compound, space group, system, functional, remark, result, lab value
Lu3Fe7Co2, "R-3m, #166", -, DFT-r2SCAN, -, largest atomic magnetic moment 2.68 Bohr magnetons; magnetisation μ_0M 1.20 T; magnitude of the spin polarization at the Fermi level 49 %; E(lowest non-FM order) − E(FM) 99 meV per magnetic atom, -
NaInW2O8 (sodium indium double tungstate), "P2/c, #13", -, DFT-r2SCAN, -, volume per atom 12.3 A^3/atom, volume = 12.27 Å³/atom (diffraction)
BiO(NO3) (bismuthyl nitrate), "Aem2, #39", -, r2SCAN+rVV10, -, shear modulus G 22 GPa; elastic modulus (E) 57 GPa, -
ordered MgTe0.8S0.2, "I-4m2, #119", -, DD-r2SCANH with spin-orbit coupling, -, theoretical E_g 3.57 eV, -
alpha-lanthanum metaborate, -, -, DFT-HSE06, -, theoretical E_g 7.46 eV, -
Zr3Ti2Ga3(10-12), "P63/mcm, #193", -, DFT-r2SCAN, -, E_surf 1.91 J m⁻², -
Cu8Ga7VO16, "C2/m, #12", -, r2SCANh, the magnetic order is undecided, magnetization M 0.06 Bohr magnetons per atom, -
TiV2N, P4/nmm, (001) surface, RPBE, -, ΔE_ads of undissociated NH3 at the RPBE level -0.35 eV, -
YRhIn2, Cmcm, -, DFT-r2SCAN, -, shear modulus G 31 GPa; elastic modulus (E) 85 GPa, -
SrY2O4 (strontium yttrate), "Pnma, #62", -, HSEsol, -, enthalpy of formation -3.55 eV/atom, -
YMg2Ga4, "Immm, #71", -, DFT-r2SCAN, -, enthalpy of formation -0.42 eV/atom, -
B2 rhodium aluminide(221), "Pm-3m, #221", -, DFT-r2SCAN, -, E_surf 2.34 J m⁻², -
AlGe, "P21/c, #14", -, DFT-r2SCAN, -, theoretical E_g^dir 0.82 eV, -
Ti5Rh6Al(101), "Immm, #71", -, DFT-r2SCAN, -, E_surf 2.44 J m⁻², -
Heusler Co2ZrAl, -, -, r2SCAN+rVV10, -, largest atomic magnetic moment 1.24 Bohr magnetons; magnetisation μ_0M 0.00 T; magnitude of the spin polarization at the Fermi level 0.00 %; E(lowest non-FM order) − E(FM) -49 meV per magnetic atom, saturation moment per atom = 0.1975 μB
Hg3O2Cl2, "P21/c, #14", -, DFT-r2SCAN, -, magnetization M 0.00 Bohr magnetons per atom, -
Sc4Ni3Ga, R-3m, (11-20) surface, DFT-r2SCAN, -, NH3 adsorption energy ΔE_ads in the molecular state from r2SCAN -1.03 eV, -
3R-molybdenum(IV) selenide, -, interstitial S atom, "the study of a defect (r2SCAN+rVV10, against HSE06's band edges)", -, E_f(defect) at E_F = (E_V + E_C)/2 for the most favorable chemical potentials 2.93 eV; interstitial E_f at E_F = E_g/2 (elemental chemical potential) 2.57 eV, -
WO2F2, Pmc21, -, r2SCAN+D4, -, "E_exf 19.0 meV/Å²; isolated-layer ionization energy IE (work function if metallic) 9.15 eV; areal magnetization of an isolated monolayer 0 μB per nm²; theoretical ΔE (lowest direct gap − fundamental gap, free-standing 1L) 0.91 eV; theoretical bandgap difference ΔE_g (isolated layer minus bulk crystal) 0.00 eV", -
BaGa(BO3)F2, P63/m, -, DFT-r2SCAN, -, shear modulus G 43 GPa; elastic modulus (E) 108 GPa, -
NiSi3P4(001), "I-42m, #121", -, the study of adsorption in HSE06+D4 (starting from r2SCAN's structures), -, HSE06-D4 adsorption energy of CO -1.23 eV, -
half-Heusler MgPtSb, F-43m, -, DFT-r2SCAN, -, volume per atom 20.8 A^3/atom, -
Ga2Se5, C2/m, interstitial Ni, "the study of a defect (r2SCAN+rVV10, against HSE06's band edges)", -, E_f(defect) at E_F = (E_V + E_C)/2 for the most favorable chemical potentials 1.66 eV; interstitial E_f at E_F = E_g/2 (elemental chemical potential) 0.62 eV, -
Fe5Zn3, "Cmmm, #65", -, DFT-r2SCAN, the magnetic order is undecided, magnetization M 1.69 Bohr magnetons per atom, -